[PBE+D3(BJ)] WMoSe₄ [Pmmn], 2D sheet, 2-layer-thick film: calculated bandgap = 1.2 eV; vs experimental value: Mo0.5W0.5Se2 (monolayer, P63/mmc): optical gap 1.65 eV (monolayer, 12 K, photoluminescence)
[DFT-PBEsol] Si₅GeN₈ [Pm], neutral N monovacancy (site 8 of 8), 28-atom host supercell, chemical potentials taken from the elemental phases (remark: doubtful): E_f = 5.5 eV